{"formula": "cubic intermetallic Fe3In", "sg": "Pm-3m, no. 221", "xc": "optB86b-vdW", "formation energy [eV per atom]": 0.17}
{"formula": "In2Al5P3As4", "sg": "R3m", "xc": "HSE", "calculated minimum vertical band gap [eV]": 2.280, "directionally averaged hole effective mass (harmonic mean) [m_e]": 0.328}
{"formula": "Ti5NbAl2C4", "sg": "P3m1", "xc": "GGA-PBEsol", "C33 [GPa]": 309.7, "C44 [GPa]": 136.8, "Poisson's ratio ν_H in the Hill approximation": 0.191, "polycrystalline longitudinal sound velocity [km s⁻¹]": 8.604, "S-wave velocity of the polycrystalline material [km s⁻¹]": 5.318, "θ_D from elastic constants [K]": 751.5}
{"formula": "orthorhombic intermetallic Au2Al", "sg": "Cmc2_1, no. 36", "xc": "LDA", "electronic density of states near the Fermi level (within about 0.2 eV) [states/eV per atom]": 0.271}
{"formula": "tetragonal intermetallic W2MoPd", "sg": "P4/mmm, no. 123", "xc": "GGA-PBEsol", "formation energy [eV per atom]": 0.22}
{"formula": "hexagonal intermetallic Mg4Pd2GaAl", "sg": "P-6m2, no. 187", "xc": "LAK", "electronic density of states near the Fermi level (within about 0.2 eV) [states/eV per atom]": 0.287}
{"formula": "AlBP2", "sg": "P3m1", "case": "at 3 GPa", "xc": "GGA-PBEsol", "calculated bandgap [eV]": 0.19}
{"formula": "LuGa3SiGe3O14", "sg": "C2/m", "xc": "GGA-PBEsol", "incompressibility [GPa]": 191}
{"formula": "tetragonal lead selenide (PbSe2)", "sg": "I4/mcm, no. 140", "case": "under biaxial strain of +1.5% in the (001) plane", "xc": "vdW-DF3-opt2", "mean atomic volume [Å³ per atom]": 27.3}
{"formula": "tetragonal La2PtNiB2N2", "sg": "P-4m2, no. 115", "xc": "SevenNet-0 (machine-learned potential)", "formation energy [eV per atom]": -1.08}
{"formula": "orthorhombic intermetallic HfTaNbAl9", "sg": "Fmm2, no. 42", "xc": "r²SCAN", "formation energy [eV per atom]": -0.42}
{"formula": "MgTaCo2", "sg": "P4/mmm", "case": "+1.6% biaxial strain in the (001) plane", "xc": "MS-B86bl", "calculated bandgap [eV]": 0.00}
{"formula": "hexagonal scandium antimonide (ScSb)", "sg": "P6_3/mmc, no. 194", "case": "P = 0.5 GPa", "experimental value": "ScSb (Fm-3m) at ambient pressure: volume = 24.87 Å³/atom (diffraction)", "xc": "PET-OMat-S (machine-learned potential)", "mean atomic volume [Å³ per atom]": 26.0}
{"formula": "orthorhombic strontium calcium magnesium phosphide (SrCaMgP2)", "sg": "Cmc2_1, no. 36", "xc": "r2SCAN+D3(BJ)-ATM", "mean high-frequency relative permittivity": 7.049, "long-wavelength refractive index n_∞ averaged over polarisation directions": 2.655}
{"formula": "hexagonal rubidium silver selenide (RbAgSe)", "sg": "P6_3/mmc, no. 194", "case": "at the lattice parameters of KAgSe", "xc": "HSE", "calculated bandgap [eV]": 1.23}
{"formula": "CaMgAu2In2", "sg": "P-3m1", "xc": "r²SCAN", "formation energy [eV per atom]": -0.57}
{"formula": "Cs2Na2STe", "sg": "P4mm", "xc": "GGA-PBEsol", "long-wavelength refractive index n_∞ averaged over polarisation directions": 2.072, "refractive index difference n_e − n_o": -0.015}
{"formula": "trigonal SrZrP2O8", "sg": "P-3, no. 147", "xc": "SevenNet-l3i5 (machine-learned potential)", "mean atomic volume [Å³ per atom]": 14.7}
{"formula": "cubic zirconium ruthenium iron silicide (ZrRuFeSi)", "sg": "F-43m, no. 216", "xc": "SevenNet-0 (machine-learned potential)", "lowest optical phonon frequency at Γ (imaginary shown as negative) [1/cm]": 81.64}
{"formula": "rhombohedral radium tin fluoride (RaSnF6)", "sg": "R-3, no. 148", "case": "P = 6 GPa", "xc": "LDA (VWN)", "calculated bandgap [eV]": 5.30}
{"formula": "YScAlN3", "sg": "P3m1", "case": "-1% uniaxial strain along [0001]", "xc": "HSE", "calculated bandgap [eV]": 1.22}
{"formula": "orthorhombic Sc4NS3", "sg": "Cmmm, no. 65", "xc": "r2SCAN+rVV10", "electronic density of states near the Fermi level (within about 0.2 eV) [states/eV per atom]": 0.360}
{"formula": "Be2PbZnTe4", "sg": "P3m1", "case": "on the lattice of Be2HgZnTe4", "xc": "SevenNet-0 (machine-learned potential)", "remark": "without LO-TO splitting", "maximum zone-center phonon frequency (no LO-TO splitting) [1/cm]": 455}
{"formula": "tetragonal zirconium titanium vanadium germanide (Zr3TiV4Ge4)", "sg": "I4mm, no. 107", "xc": "r²SCAN", "remark": "without LO-TO splitting", "maximum zone-center phonon frequency (no LO-TO splitting) [1/cm]": 313}